Calculations on calcium molybdenum oxide (space group #141) with PET-OMat-S (machine-learned potential) yield an average volume per atom of 15.4 Å3/atom. When CaMoO4 (I41/a) is measured, the volume is 12.98 Å³/atom (diffraction).
Calculations on Y2Au2ZnHg2 (space group #8) with hybrid DFT (HSE06) yield an average volume per atom of 21.8 Å3/atom.
Calculations on a NiAg2Zn5(100) slab (space group #139) (6.0 Å thick film) with MACE-MPA-0 (machine-learned potential) yield a γ_surf of 0.94 J m⁻².
With PET-OMat-S (machine-learned potential), we obtain for the neutral point defect Se_Sn (next to 5 S and 1 Se) in ordered WSnS3.5Se0.5 (space group #8) (36-atom supercell, referenced to the pure elements) a defect formation energy of 1.81 eV.
Calculations on the point defect F_S (next to 3 Cr) in SrCuCrS3 (space group #11) (dopant: F, 8.33%) with PBEsol+DMFT yield a largest local d moment surviving at long times in the paramagnet of 3.671 Bohr magnetons and a largest equal-time local magnetic moment of any d shell of 3.817 Bohr magnetons.
With EAM (force field), we obtain for MgPt4Ni4 (space group #139) a polycrystalline shear modulus in the Voigt-Reuss-Hill approximation of 50.80 GPa, an aggregate Young's modulus Y (VRH) of 139.3 GPa, an elastic stiffness c11 of 257.2 GPa, an elastic stiffness c12 of 131.5 GPa, an elastic stiffness c13 of 164.3 GPa and an elastic stiffness c33 of 192.7 GPa.
With hybrid DFT (HSE06), we obtain for the neutral point defect V_F (site 2 of 3) in cesium trifluorostannate (space group #62) (40-atom supercell, referenced to the pure elements) (remark: doubtful: it includes the strain energy of another functional's geometry) a defect formation energy of 5.01 eV.
Calculations on Ge substituting for Si in Hg4SiSe6 (space group Cc) (1 in 4) with DFT-PBEsol yield a calculated E_gap (HOMO-LUMO) of 0.040 eV.
Calculations on a trilithium arsenide(0001) slab (space group #194) (7.8 Å thick film) with G0W0+BSE yield a binding energy of the lowest zero-momentum exciton of 0.593 eV and a first bright exciton energy E_X of 2.020 eV.
With rev-vdW-DF2, we obtain for the neutral point defect V_Sn in SnPtS3Te (space group #156) (periodic cell with 24 atoms) an average outward relaxation of the first-neighbor shell around the defect of -0.160 angstrom and a maximum change in position of a host atom of 0.759 angstrom.
Calculations on Zn5In2TeSe7 (space group #8) with PET-OMAD-S+D3(BJ) (machine-learned potential) yield a bulk modulus B_0 of 52 GPa.
With r2SCAN+SOC, we obtain for the (100) surface of Sc2Cr2CSi2 (space group C2/m) (4.2 Å film) (remark: doubtful: it includes the strain energy of another functional's geometry) a γ_surf of 2.29 J m⁻².
Calculations on the point defect Bi_Ti in Ca4TiN4 (space group #2) (1/4 substitution) with optB88-vdW yield a calculated E_gap (HOMO-LUMO) of 0.247 eV.
Calculations on an Ag2SnSe3(010) slab (space group #36) (3.7 Å thick film) with HSEsol yield a VBM depth below vacuum of 5.83 eV.
With DFT (r2SCAN), we obtain for Ta3Mn3Co3AlGa2 (space group #44) an average nearest-neighbor distance around Al (CN = 8) of 2.543 angstrom.
With DFT (r2SCAN), we obtain for a Zr3O(11-20) slab (space group #182) (8.4 Å thick film) a work function Φ of 3.37 eV.
With hybrid DFT (HSE06), we obtain for the point defect In_Fe in rhombohedral bismuth iron oxide (1/8 substitution) a lattice parameter a of 5.617 angstrom, a cell parameter along the c axis of 14.11 angstrom, a ⟨d_NN⟩ (dopant site, 6-fold coordination) of 2.151 angstrom and a volume change per atom of 2.305 %.
Calculations on a two-dimensional (2D) nanosheet of scandium oxyiodide with DFT (r2SCAN) yield an electron affinity of 3.72 eV.
With rVV10, we obtain for a CaAuSb(11-20) slab (space group #186) (4.6 Å thick film) a calculated electronic band gap of 0.26 eV.
With HSE12s, we obtain for NbS (space group P3m1) a density of states N(E) averaged over approximately E_F ± 0.4 eV of 0.502 states/eV per atom.
With hybrid DFT (HSE06), we obtain for the point defect Ga_Pt in pyrochlore bismuth platinate (1/8 substitution) a calculated maximum gap around the Fermi energy of 2.034 eV and a calculated E_gap (HOMO-LUMO) of 0.000 eV.
With DFT (r2SCAN), we obtain for the point defect N_O (site 2 of 6) in MgScTaO5 (space group #38) (1/30 substitution) a substitution energy E_sub of 5.30 eV.
With hybrid DFT (HSE06), we obtain for a SrLaTeSe(11-20) slab (space group #160) (11.0 Å thick film) (remark: doubtful: it includes the strain energy of another functional's geometry) a γ_surf of 0.70 J m⁻².
With DFT-PBEsol, we obtain for the point defect Nb_V in V2MoCo (space group #225) (1/16 substitution) a density of states N(E) averaged over approximately E_F ± 0.4 eV of 1.059 states/eV per atom, a spin polarization near E_F of 23.69 %, a total spin magnetic moment of the cell of 6.998 Bohr magnetons and a highest spin moment of any atom of 0.734 Bohr magnetons.
Calculations on ScHf4N4 (space group I4/m) with hybrid DFT (HSE06) yield a density of states N(E) averaged over approximately E_F ± 0.4 eV of 0.283 states/eV per atom.
Calculations on MgAlGaO4 (space group #8) with SevenNet-0 (machine-learned potential) yield an average volume per atom of 10.1 Å3/atom.
With WC, we obtain for the neutral point defect H_i in calcium difluoride (space group #189) (periodic cell with 27 atoms) a total spin magnetic moment of the cell of 1 Bohr magnetons and a highest spin moment of any atom of 0.366 Bohr magnetons.
Calculations on Ga5SnP2As2Sb2 (space group Cm) (far pair) with r2SCAN+rVV10+SOC (remark: doubtful: it includes the strain energy of another functional's geometry) yield a pair binding energy (negative = bound) of -0.159 eV.
With TM, we obtain for a neutral Co vacancy in Nb2CoPt (space group P4/mmm) (32-atom cell, from the pure elements) (remark: doubtful: it includes the strain energy of another functional's geometry) a defect formation energy of 2.50 eV.
Calculations on the (010) surface of Cr2Ag2SbS6 (space group C2/m) (10.7 Å film) with TM yield an electron affinity of 4.44 eV.
With DFT (LDA), we obtain for the point defect Ge_Sn (5-fold site) in Ba2Ag4InSn3 (space group #21) (1/9 substitution) a density of states N(E) averaged over approximately E_F ± 0.4 eV of 0.505 states/eV per atom.
With HSEsol, we obtain for dicesium manganese tetrachloride (space group #12) a calculated maximum gap around the Fermi energy of 5.285 eV, a calculated E_gap (HOMO-LUMO) of 5.285 eV and a highest spin moment of any atom of 4.507 Bohr magnetons. When Cs2MnCl4 (α (low-temperature, K2NiF4 type), I4/mmm) is measured, the ordered moment is 4.9 μB (for Mn, 4.2 K, neutron diffraction).